Task: estimate the PET-MAD-S 1.6 (machine-learned potential) result for KCu2TaSe4 (Ama2) (-2% biaxial strain in the (010) plane).
Answer: total energy per atom referenced to zero strain 3.279 meV per atom and ⟨σ∥⟩ (tension positive) -1.053 GPa

When Se (P21/c) is measured, the volume is 28.47 Å³/atom (173 K, diffraction).
Task: estimate the LDA result for elemental selenium (Se) (Pbam) (remark: doubtful: it relaxed to a cell whose proportions differ from the given one's by over 8%).
Answer: average volume per atom 22.3 A^3/atom

Task: estimate the PBEsol result for Zr2TiPdSi4 (Pm).
Answer: density of states N(E) averaged over approximately EF ± 0.2 eV 0.616 states/eV per atom

Task: estimate the PBE result for In4Al2P5As (Pm).
Answer: average volume per atom 24.8 A^3/atom

Task: estimate the PBE result for Ge2COS (Cc) (+1.5% biaxial strain in the (001) plane).
Answer: me* 0.37 m_e

Task: estimate the PET-MAD-S 1.6+D3(BJ) (machine-learned potential) result for Ga4Se3S (P3m1) (P3m1 order with 0% unlike pairs).
Answer: formation enthalpy -0.72 eV/atom

As measured, In2Si2O7 (C2/m) has a density of 5112 kg/m³ and a = 6.626, b = 8.604, c = 4.707 Å (single crystal, 300 K, single-crystal X-ray diffraction, on the paper's own axes).
Q: What does r²SCAN give for In2Si2O7 (C2/m)?
A: The density ρ is 4.991 g/cc, the mean NN distance is 1.717 Å, the lattice constant a is 6.657 Å, the lattice parameter b is 8.648 Å, the lattice parameter c is 4.716 Å and the conventional unit-cell parameter β is 102.8 deg.

Q: What does PBEsol give for In6Ga2Te7S (Amm2) (+1% uniaxial strain along [100])?
A: The total energy per atom referenced to zero strain is 0.542 meV per atom and the σ (uniaxial, tension positive) is 0.586 GPa.

Task: estimate the PBEsol result for IrWO5 (Amm2) (+1% uniaxial strain along [010]).
Answer: average volume per atom 13.0 A^3/atom

In the lab, CaAl2 (Fd-3m) at ambient pressure shows a volume of 21.49 Å³/atom (diffraction).
Task: estimate the PBEsol result for C15 CaAl2 (Fd-3m) (at 0.5 GPa).
Answer: average volume per atom 20.7 A^3/atom

Q: What does PBE give for vacancy-ordered double perovskite Rb2PtBr6 (Fm-3m) (remark: without LO-TO splitting)?
A: The highest phonon wavenumber at q = 0 (without LO–TO splitting) is 222 1/cm.

Task: estimate the PET-MAD-S 1.6 (machine-learned potential) result for Ga3AsSb2 (Imm2) (remark: without LO-TO splitting).
Answer: highest phonon wavenumber at q = 0 (without LO–TO splitting) 251 1/cm